DFT results

According to r2SCAN, orthorhombic MgGeN2 (temperature: 300) has a κL,c(300 K) from DFT (r2SCAN) + phonon BTE of 67.65 W/m-K and a r2SCAN gain in phonon thermal conductivity at 300 K with all elements monoisotopic of 10.4 %.

At the r2SCAN+rVV10 level, AlSiCN (space group P3m1) (temperature: 300, grain: 2) shows a κL,c(300 K) from DFT (r2SCAN) + phonon BTE of 231.67 W/m-K.

According to r2SCAN, Be3WN4 (space group P-43m) (temperature: 300) has a κL,c(300 K) from DFT (r2SCAN) + phonon BTE of 54.47 W/m-K.

At the r2SCAN level, KSi2P3 (space group C2/c) (temperature: 300) shows a κL,c(300 K) from DFT (r2SCAN) + phonon BTE of 0.89 W/m-K.

According to r2SCAN, YGeAsO6 (space group P312) (temperature: 300) has a κL,c(300 K) from DFT (r2SCAN) + phonon BTE of 11.53 W/m-K.

At the r2SCAN level, LaAlTeO6 (space group P312) (temperature: 300) shows a κL,c(300 K) from DFT (r2SCAN) + phonon BTE of 7.25 W/m-K.

At the r2SCAN level, CdGa3SiP5 (space group C2221) (temperature: 300) shows a κL,c(300 K) from DFT (r2SCAN) + phonon BTE of 25.44 W/m-K.

According to r2SCAN, KAuAl2Te3Se (space group I4_1/acd) (temperature: 300) has a κL,c(300 K) from DFT (r2SCAN) + phonon BTE of 0.33 W/m-K.

At the r2SCAN+rVV10 level, γ-In2Se3 (space group P6_1) (temperature: 300) shows a κL,c(300 K) from DFT (r2SCAN) + phonon BTE of 1.21 W/m-K. As measured, In2Se3 (α1, hexagonal) has a thermal conductivity of 1.05 W/(m K) (300 K, lattice part).

According to r2SCAN, Be2B2O5 (space group Cm) (temperature: 300) has a κL,c(300 K) from DFT (r2SCAN) + phonon BTE of 64.47 W/m-K.

At the r2SCAN+rVV10 level, Cs2NaSn3Sb3 (space group P3m1) (temperature: 300) shows a κL,c(300 K) from DFT (r2SCAN) + phonon BTE of 0.63 W/m-K.

At the r2SCAN level, La2BeGeO6 (space group C2) (temperature: 300) shows a κL,c(300 K) from DFT (r2SCAN) + phonon BTE of 15.92 W/m-K.

At the r2SCAN level, Cu2GaAlSe4 (space group I-42m) (temperature: 300) shows a κL,c(300 K) from DFT (r2SCAN) + phonon BTE of 6.23 W/m-K.

At the r2SCAN+rVV10 level, CdTe2 (space group Pbca) (temperature: 300) shows a κL,c(300 K) from DFT (r2SCAN) + phonon BTE of 0.47 W/m-K.

According to r2SCAN+rVV10, OsBeSi (space group I4mm) (temperature: 300) has a κL,c(300 K) from DFT (r2SCAN) + phonon BTE of 30.85 W/m-K.

According to r2SCAN, ZnGa2GeN4 (space group Pmn2_1) (temperature: 300) has a κL,c(300 K) from DFT (r2SCAN) + phonon BTE of 96.86 W/m-K.

At the r2SCAN level, Sc2Ga3HO6F (space group P2/m) (temperature: 300) shows a κL,c(300 K) from DFT (r2SCAN) + phonon BTE of 5.80 W/m-K.

According to r2SCAN, AlTi3Si3O12N (space group R3) (temperature: 300) has a κL,c(300 K) from DFT (r2SCAN) + phonon BTE of 9.97 W/m-K.

At the r2SCAN level, YP3N6 (space group Fdd2) (temperature: 300) shows a κL,c(300 K) from DFT (r2SCAN) + phonon BTE of 8.74 W/m-K.

At the r2SCAN level, PtSn3O8 (space group Cmmm) (temperature: 300) shows a κL,c(300 K) from DFT (r2SCAN) + phonon BTE of 49.09 W/m-K.

According to r2SCAN, RbGaSi7Te12 (space group P1) (temperature: 300) has a κL,c(300 K) from DFT (r2SCAN) + phonon BTE of 0.22 W/m-K.

At the r2SCAN level, GaAlF6 (space group R-3) (temperature: 300) shows a κL,c(300 K) from DFT (r2SCAN) + phonon BTE of 15.38 W/m-K.

According to r2SCAN, π-SnSe (space group P2_13) (temperature: 300) has a κL,c(300 K) from DFT (r2SCAN) + phonon BTE of 0.57 W/m-K. As measured, SnSe (Pnma) has a thermal conductivity of 1.7 W/(m K) (along c, 300 K, PPMS thermal transport option and laser flash).

At the r2SCAN level, wurtzite AlSb (temperature: 300) shows a κL,c(300 K) from DFT (r2SCAN) + phonon BTE of 48.90 W/m-K. Experimentally, AlSb (F-43m) has a thermal conductivity of 0.6 W/(cm K) (298 K, lattice part).

At the r2SCAN level, MgAl4SiP6 (space group C222) (temperature: 300) shows a κL,c(300 K) from DFT (r2SCAN) + phonon BTE of 52.12 W/m-K.

At the r2SCAN level, Be4GaO4N (space group Imm2) (temperature: 300, grain: 20) shows a κL,c(300 K) from DFT (r2SCAN) + phonon BTE of 18.56 W/m-K.

According to r2SCAN, BaGeO3 (space group P212121) (temperature: 300) has a κL,c(300 K) from DFT (r2SCAN) + phonon BTE of 1.08 W/m-K.

At the r2SCAN level, Cd5OS4 (space group I-4m2) shows a κL,c(300 K) from DFT (r2SCAN) + phonon BTE of 4.33 W/m-K.

According to r2SCAN+rVV10, CsHgGaTe3 (space group C2/c) (temperature: 300) has a κL,c(300 K) from DFT (r2SCAN) + phonon BTE of 0.19 W/m-K.